Calculated properties

Mn₃FeP₄ [Pm] | PBEsol | magnetic moment 0.56 μB/atom
Co5Ge2Si3 [P4/mmm], +1% biaxial strain in the (001) plane | PW91 | density of states within about 0.2 eV of the Fermi level 0.621 states/eV per atom | spin polarisation near the Fermi level -33.26 % | largest spin moment on one atom 0.685 μB
ScTaCl₈ [P2], +4.5% shear strain between [010] and [100] | PBE+D3(BJ) (remark: doubtful) | hole mass (harmonic mean over directions) 2.170 m_e
Cs₂Ni₂Cl₃I₃ [Cm], spins ferromagnetic | vdW-DF | magnetic moment 0.40 μB/atom
HfZrSe₄ [I4̄m2], +0.75% biaxial strain in the (001) plane | PBEsol | volume 25.5 Å³/atom
monoclinic ZrO₂, at 7.5 GPa | rigid-ion Morse (force field) | volume 11.4 Å³/atom [lab value: ZrO2 (P21/c) at ambient pressure: volume = 11.73 Å³/atom (298 K, diffraction)]
B₆N₅Sb [Cm] | r2SCAN | density of states within about 0.4 eV of the Fermi level 0.142 states/eV per atom
Hf₃Si₅C₈ [P4̄] | LDA | electron effective mass 0.47 m_e
RhCo₂ [P6̄m2], -2% uniaxial strain along [0001] | PBE | magnetic moment 1.35 μB/atom
In₃GaO₆ [R3] | LDA | calculated band gap 0.96 eV
HfZr₂S₃Se₃ [P3m1], -4.5% uniaxial strain along [11-20] | r²SCAN+D3(BJ) | energy relative to the unstrained cell 21.29 meV/atom | uniaxial stress, positive in tension -6.479 GPa
GaBNSb [Pmm2] | PBE | density of states within about 0.2 eV of the Fermi level 0.184 states/eV per atom | mean Fermi velocity 8.235 10⁵ m/s
Ge₂SiN₄ [P2₁/m], +2% uniaxial strain along [100], other dimensions held | HSE06@PBE | calculated band gap 4.02 eV
rock-salt VN [Fm-3m] | PBEsol (remark: without LO-TO splitting) | highest zone-center phonon 393 cm-1
Al4PAs3 [Pmm2], +1% biaxial strain in the (001) plane | HSE06@PBE | calculated smallest direct gap 1.996 eV
Y₂InGaO₆ [P6̄m2] | PBEsol | volume 13.2 Å³/atom
TiTaC2 [P4/mmm], -1% uniaxial strain along [100] | MACE-MPA-0 (machine-learned potential) (remark: without LO-TO splitting) | highest zone-center phonon 588 cm-1
In₄P₃As [R3̄m], -2.4% biaxial strain in the (10-10) plane | PBEsol | strain normal to the (10-10) plane 2.306 %
CoFe [P6̄m2] | WC | density of states within about 0.2 eV of the Fermi level 1.615 states/eV per atom | mean Fermi velocity 2.200 10⁵ m/s | spin polarisation near the Fermi level -51.03 % | largest spin moment on one atom 2.310 μB [lab value: CoFe (Pm-3m): ordered moment = 2.8 μB (for Fe, ordered alloy, approximate, neutron diffraction and magnetization)]
V₆Ni₁₆As₇ [Fm3̄m] | PBE | lattice constant a 11.29 Å
NbMo [Pm-3m] | PBE | elastic constant C44 61.26 GPa | Drude plasma energy (mean over directions) 8.212 eV | resistivity times mean free path, ρλ (mean over directions) 6.454 10⁻¹⁶ Ω m² | Poisson's ratio (Hill average) 0.335 | longitudinal speed of sound in a polycrystal 5.902 km/s | transverse speed of sound in a polycrystal 2.943 km/s
MnFe₂Pd₄Pt₅ [Pmm2], on the lattice of MnFe2Pd4Ni5 | PBEsol | magnetic moment 1.00 μB/atom
HfNiGe₂Si₂ [F222], at 4.5 GPa | PBE | calculated band gap 0.00 eV
WMoO₆, 2D sheet | PBEsol (remark: doubtful) | ionization potential 8.82 eV
LiFeZr₂O₆ [Pmm2], at 8 GPa | LAK | largest spin moment on one atom 4.104 μB
CrMn2GaN [P4/mmm], -3% biaxial strain in the (001) plane | LDA | magnetic moment 0.35 μB/atom
MgSiO3 [R3c] | WC (remark: doubtful: it includes the strain energy of another functional's geometry) | formation energy -2.69 eV/atom [lab value: MgSiO3 (enstatite, Pbca): formation enthalpy = -1545.6 kJ/mol (298.15 K)]
cubic ScB₁₂, -2.25% biaxial strain in the (110) plane, other dimensions held | LDA | calculated band gap 0.00 eV [lab value: unstrained ScB12 (phase not stated): band gap = 0 eV (a metal, no gap)]
H₁₂CuSnN₂O₆ [P1̄], +1.5% biaxial strain in the (100) plane | PBEsol+D3 | electron effective mass 3.36 m_e
ScAlGa₂N₄ [Pm], +5.4% shear strain between [001] and [100] | GW (G0W0 from PBE) | calculated smallest direct gap 3.877 eV
MnAg2Sn [Fm-3m] | SevenNet-l3i5 (machine-learned potential) | formation energy 0.12 eV/atom
defect chalcopyrite ZnGa₂S₄, +1% uniaxial strain along [100] | PBEsol | volume 20.4 Å³/atom